Computed values

C15 CaPt2 (Fd-3m, no. 227) was studied in DFT-r2SCAN, where its formation energy from the elements equals -1.02 eV per atom.
Within PET-OMAD-S (machine-learned potential), HfTaC2 (P4/nmm, no. 129) is found to have a K0 of 267 GPa.
KO3Cl phase II (R3m) was studied in DFT (LDA), where its calculated electronic band gap equals 4.93 eV. Measurements on KO3Cl (P21/m) find a band gap of 8.0 eV (reflection and photoemission yield spectra).
CdTe (cadmium(II) telluride) ((110) in-plane biaxial strain of -0.5%) was studied in GW (G₀W₀@PBEsol), where its calculated electronic band gap equals 1.32 eV. When unstrained CdTe (F-43m) is measured, the band gap is 1.47 eV (direct).
Within GFN1-xTB (tight binding), In2GaN3 (P-3m1, no. 164) ((0001) in-plane biaxial strain of +1%) is found to have a strain-induced change in total energy of 1.674 meV atom⁻¹ and a ⟨σ∥⟩ (tension positive) of 2.007 GPa.
wurtzite cadmium(II) selenide was studied in revTPSS, where its formation energy from the elements equals -0.55 eV per atom. Measurements on it find a formation enthalpy of -136 kJ/mol (α (hexagonal), 298 K).
Within PET-MAD-S 1.6 (machine-learned potential), LuScInN3 (I4mm) is found to have a formation energy from the elements of -1.42 eV per atom.
ZrNbMo2 (Fm-3m, no. 225) was studied in DFT-PBEsol, where its mean free path le of conduction electrons at 300 K equals 5.588 nm.
Within DFT-r2SCAN, vacancy-ordered double perovskite rubidium hexachlorostannate(IV) is found to have a V/N of 29.1 Å³ per atom. In experiments on Rb2SnCl6 (Fm-3m), the volume is 28.94 Å³/atom (diffraction).
Within DFT-PBEsol, HfWTiC (P-6m2, no. 187) is found to have a formation energy from the elements of -0.22 eV per atom.
AlB2-type tantalum diboride (P6/mmm, no. 191) was studied in DFT (LDA), where its elastic Debye temperature θD equals 674.1 K. Experiment gives it a Debye temperature of 452 K (calorimetric, low temperature, acoustic modes only convention, low-temperature heat capacity).
Within PET-MAD-S 1.6 (machine-learned potential), TiTaRuAl (P4mm, no. 99) is found to have an elastic stiffness coefficient c44 of 77.14 GPa, an isotropic Poisson ratio (VRH) of 0.322, a longitudinal sound speed in the polycrystalline material of 4.934 km/s, a shear sound speed (polycrystalline) of 2.527 km/s and an elastic Debye temperature θD of 336.9 K.
Within DFT-PBEsol, θ-tantalum(III) nitride (P-6m2, no. 187) (under an applied pressure of 3 GPa) is found to have a DOS near EF (about ±0.2 eV) of 0.035 states/eV per atom.
tetragonal yttrium dicarbide (I4/mmm, no. 139) was studied in DFT-PBEsol, where its length of lattice vector a equals 3.625 Å, its lattice parameter c equals 6.149 Å, its crystal density equals 4.643 g cm⁻³, its average nearest-neighbor distance ⟨dNN⟩ equals 1.675 Å, its shortest C nearest-neighbour distance equals 1.300 Å and its longest C bond length in the first coordination shell equals 1.300 Å. Measurements on it find a = 3.663, c = 6.171 Å (tetragonal) and a density of 4.528 g/cm³ (CaC2 type).
AgAlO2 (P63/mmc) (at 8 GPa) was studied in DFT-PBEsol, where its calculated electronic band gap equals 1.70 eV. Experiment gives AgAlO2 (orthorhombic β, Pna21) at ambient pressure a band gap of 2.95 eV.
Within DFT-PBEsol, L12 ScPt3 (Pm-3m) (+4.5% uniaxial strain along [001], other dimensions held) is found to have an average nearest-neighbor distance ⟨dNN⟩ of 2.795 Å, a shortest Pt nearest-neighbour distance of 2.795 Å and a longest Pt bond length in the first coordination shell of 2.858 Å.